According to PET-OMat-S (machine-learned potential), Ba2IrNiO6 [Fm-3m] (+3% biaxial strain in the (001) plane) (remark: without LO-TO splitting) has a highest-frequency Γ mode without LO–TO splitting of 690 cm-1.
According to r²SCAN, the Zr-Nb-Re compound ZrNbRe2 [P4/mmm] (applied [100]–[001] shear of +1.12%) (remark: without LO-TO splitting) has a highest-frequency Γ mode without LO–TO splitting of 283 cm-1.
At the GGA-PBEsol level, CuAu<sub>2</sub>Zn<sub>3</sub> [P4/mmm] (remark: without LO-TO splitting) shows a highest-frequency Γ mode without LO–TO splitting of 190 cm-1.
At the GGA-PBEsol level, LiYAuIn [F-43m] (remark: without LO-TO splitting) shows a highest-frequency Γ mode without LO–TO splitting of 319 cm-1.
At the GGA-PBEsol level, Ag<sub>10</sub>InSn [C2/m] (biaxial ε<sub>∥</sub> = -3%, (001) plane) (remark: without LO-TO splitting) shows a highest-frequency Γ mode without LO–TO splitting of 175 cm-1.
According to HSE, BaCuZnAl [R3m] (remark: without LO-TO splitting) has a highest-frequency Γ mode without LO–TO splitting of 290 cm-1.
According to PET-OMAD-S (machine-learned potential), ordered InP<sub>0.25</sub>Sb<sub>0.75</sub> [R3m] (remark: without LO-TO splitting) has a highest-frequency Γ mode without LO–TO splitting of 294 cm-1.
At the HSE level, Au2CdSnS3Se [Cm] (on the lattice of Ag2CdSnS3Se) (remark: without LO-TO splitting) shows a highest-frequency Γ mode without LO–TO splitting of 362 cm-1.
According to vdW-DF2, ZnSc<sub>3</sub>Ru<sub>2</sub> [P4/mmm] (remark: without LO-TO splitting) has a highest-frequency Γ mode without LO–TO splitting of 276 cm-1.
At the PET-OMat-S (machine-learned potential) level, YIr [P6<sub>3</sub>/mmc] (remark: without LO-TO splitting) shows a highest-frequency Γ mode without LO–TO splitting of 189 cm-1.
At the GGA-PBEsol level, Ag<sub>3</sub>AsS<sub>4</sub> [I-42m] (remark: without LO-TO splitting) shows a highest-frequency Γ mode without LO–TO splitting of 349 cm-1.
According to GGA-PBEsol, Ca<sub>2</sub>Cd<sub>2</sub>AsS<sub>2</sub>Cl [Imm2] (in the Ca<sub>2</sub>Mg<sub>2</sub>AsS<sub>2</sub>Cl lattice) (remark: without LO-TO splitting) has a highest-frequency Γ mode without LO–TO splitting of 304 cm-1.
At the AM05+U level, Gd<sub>3</sub>ScO [Pm-3m] (remark: not the ground state; without LO-TO splitting) shows a highest-frequency Γ mode without LO–TO splitting of 317 cm-1.
According to MACE-MPA-0 (machine-learned potential), Pb<sub>2</sub>ZnSnSe<sub>4</sub> [P2/m] (remark: without LO-TO splitting) has a highest-frequency Γ mode without LO–TO splitting of 152 cm-1.
At the r²SCAN+rVV10 level, CoBiS<sub>4</sub> [C2/m] (remark: without LO-TO splitting) shows a highest-frequency Γ mode without LO–TO splitting of 340 cm-1.
At the MACE-MPA-0 (machine-learned potential) level, B2 CoGa [Pm-3m] (remark: without LO-TO splitting) shows a highest-frequency Γ mode without LO–TO splitting of 208 cm-1.
According to GGA-PBEsol, Ca<sub>3</sub>Be<sub>2</sub>Cu<sub>2</sub>As<sub>4</sub> [P-3m1] (remark: without LO-TO splitting) has a highest-frequency Γ mode without LO–TO splitting of 461 cm-1.
At the EAM (force field) level, AuNi [Pm-3m] (remark: without LO-TO splitting) shows a highest-frequency Γ mode without LO–TO splitting of 188 cm-1.
At the DFT-LDA level, N [P-1] (at a pressure of 2 GPa) (remark: doubtful: the differences between the cells may be largely numerical noise or rounding; without LO-TO splitting) shows a highest-frequency Γ mode without LO–TO splitting of 2460 cm-1. Measurements on N2 (Pa-3) at ambient pressure find a highest zone-centre phonon of 2328 cm⁻¹ (Raman).
At the r²SCAN level, AgMg<sub>2</sub>AlSe<sub>4</sub> [I-42m] (remark: without LO-TO splitting) shows a highest-frequency Γ mode without LO–TO splitting of 357 cm-1.
According to MACE-MPA-0 (machine-learned potential), YbPdCu4 [F-43m] (remark: without LO-TO splitting) has a highest-frequency Γ mode without LO–TO splitting of 271 cm-1.
According to HSE, BaCaGa [P4/nmm] (remark: without LO-TO splitting) has a highest-frequency Γ mode without LO–TO splitting of 179 cm-1.
According to r²SCAN, ordered Si<sub>0.5</sub>Ge<sub>0.375</sub>Sn<sub>0.125</sub> [Pm] (remark: without LO-TO splitting) has a highest-frequency Γ mode without LO–TO splitting of 478 cm-1.
At the Stillinger-Weber (force field) level, HgZn<sub>5</sub>S<sub>3</sub>Se<sub>3</sub> [P3m1] (remark: without LO-TO splitting) shows a highest-frequency Γ mode without LO–TO splitting of 452 cm-1.